DFT results

| Formula | Symmetry | System | Functional | Remark | Result | experiment |
|---|---|---|---|---|---|---|
| Cd6Se5Te | P3m1 | neutral Te-on-Se antisite (site 5 of 5), 36-atom cell, from the pure elements | PET-OMat-S (machine-learned potential) | - | defect formation energy 0.4 eV | - |
| Pb5 S4 Se3 Sn2 | C2, No. 5 | neutral Pb self-interstitial, 28-atom cell, from the pure elements | r²SCAN+rVV10 | doubtful: it includes the strain energy of another functional's geometry | defect formation energy 2.2 eV | - |
| Ag1 Cu1 Sn1 | I4/mmm, No. 139 | - | r²SCAN | - | volume 18 Å³/atom | - |
| Ga2AlN3 | R3 | Si substituting for Ga (site 2 of 2), 1 in 16 | GGA-PBE | - | lattice constant a 5.516 Å; lattice constant c 15.56 Å; mean distance from the doped site to its 4 nearest neighbours 1.804 Å; change in volume per atom 0.063 % | - |
| WGe2 | I4/mmm | (100) surface, 11.6 Å film | GGA-PBEsol | - | work function 4.8 eV | - |
| Hf1 O8 Ti1 Zr2 | I4̄2m, No. 121 | - | GGA-PBE | - | volume 11 Å³/atom | - |
| (111) L12 Fe₃Pd surface | - | 6.4 Å film | r²SCAN+rVV10 | - | net moment 2.3 μB/atom | - |
| Hf1 Se2 Sn1 Te2 | P2/m, No. 10 | - | GGA-PBE | - | density of states within about 0.2 eV of the Fermi level 0.410 states/eV per atom | - |
| ordered Sn₀.₅Ge₀.₅ | Pmma, No. 51 | neutral Ge vacancy, 32-atom cell | r²SCAN | - | mean outward shift of the defect site's first shell of neighbours -0.406 Å; largest shift of a host atom 0.621 Å | - |
| (010) Mo1 Ti1 surface | Cmmm, No. 65 | 4.7 Å film | SevenNet-0 (machine-learned potential) | - | surface energy 2.3 J/m2 | - |
| Ca2ZrTiO6 | C2/m | - | PBE+U | doubtful: the cell and its end members may not have kept one structure | energy of mixing from CaTiO3 and CaZrO3 in the Imma structure 6.562 meV/atom | - |
| ordered MoS₀.₅Se₁.₅ | P3m1, No. 156 | Sb at the Se position (site 3 of 3), 1 in 12 | HSE | - | calculated widest gap near the Fermi level 0.658 eV; calculated gap between filled and empty levels 0.000 eV | - |
| Sb2Te3 | - | sheet | GGA-PBE | - | ionization energy 5.0 eV | - |
| tetragonal WSi₂ | - | neutral C interstitial, 27-atom cell, W-rich | r²SCAN | - | defect formation energy 4.9 eV | - |
| YNbO4 | P21 | (100) surface, 10.2 Å film | GGA-PBEsol | - | calculated smallest direct gap 2.763 eV | bulk YNbO4 (C2/c): band gap 4.1 eV (powder, absorption edge and luminescence excitation) |
| MnSiSb2 | P3m1 | - | PET-OMat-S (machine-learned potential) | - | bulk modulus 35 GPa | - |